Computed values

Q: What does DFT (r2SCAN) give for an InGaAlSb$_3$(010) slab [Cm] (film 13.3 angstroms in thickness)?
A: The ionization potential is 4.82 eV.

Task: estimate the DFT (PBE) result for a hafnium germanate(001) slab [I4$_1$/a] (film 5.3 angstroms in thickness).
Answer: ionization potential 7.36 eV

Q: What does r2SCAN+D4 give for an InGaAsBi(11-20) slab [R3m] (film 8.8 angstroms in thickness)?
A: The ionization potential is 4.63 eV.

Task: estimate the PBE+D3(BJ) result for an ultrathin sheet of 2H epsilon-gallium(II) selenide (2-layer).
Answer: ionization potential 5.46 eV
When GaSe (P-6m2) is measured, the ionisation energy is 5.4 eV (ultraviolet photoemission in ultrahigh vacuum).